Computed values

When VCo2Pb [Fm-3m] is calculated with PBEsol, the average volume per atom is 14 Å³ per atom. When ordered MnHf$_{0.5}$Ti$_{0.5}$O$_{3}$ [R3, rhombohedral] (-1% biaxial strain parallel to (0001)) is calculated with LDA, the average volume per atom is 10 Å³ per atom. We ran SevenNet-0+D3(BJ) (machine-learned potential) on ordered InTe$_{0.125}$S$_{0.375}$Se$_{0.5}$ [P3m1, trigonal] and found that its average volume per atom is 29 Å³ per atom. When YGaAl2N4 [P3m1] is calculated with PBE, the average volume per atom is 13 Å³ per atom. When InSbSeTe$_{2}$ [Imm2, orthorhombic] (+2.4% biaxial strain parallel to (001)) is calculated with SevenNet-l3i5 (machine-learned potential), the average volume per atom is 31 Å³ per atom. When Zr$_{3}$Sc$_{5}$Si$_{8}$ [C2, monoclinic] is calculated with PBE, the average volume per atom is 18 Å³ per atom. When ordered ZnGa$_{1.5}$Al$_{0.5}$O$_{4}$ [R$\bar{3}$m, rhombohedral] (-1.5% biaxial strain parallel to (0001)) is calculated with MACE-MPA-0 (machine-learned potential), the average volume per atom is 10 Å³ per atom. When Gd3SnGe4 [P-62c] is calculated with PBE+U, the average volume per atom is 24 Å³ per atom. When LiFeP$_{2}$O$_{7}$ [P2$_{1}$, monoclinic] (-3% uniaxial deformation along [001]) is calculated with SevenNet-l3i5 (machine-learned potential) (remark: not the ground state), the average volume per atom is 12 Å³ per atom. As measured, unstrained LiFeP2O7 (P21) has a volume of 11.51 Å³/atom (diffraction). When rhombohedral GeTe (-0.8% biaxial strain parallel to (10$\bar{1}$0)) is calculated with PBE, the average volume per atom is 29 Å³ per atom. Experimentally, unstrained GeTe (Fm-3m) has a volume of 27.16 Å³/atom (diffraction). When Cs$_{2}$CaSnBr$_{6}$ [P4/mmm, tetragonal] is calculated with SevenNet-l3i5 (machine-learned potential), the average volume per atom is 40 Å³ per atom. When Sr$_{2}$MnCoO$_{6}$ [Fm$\bar{3}$m, cubic] is calculated with PET-OMat-S (machine-learned potential), the average volume per atom is 12 Å³ per atom.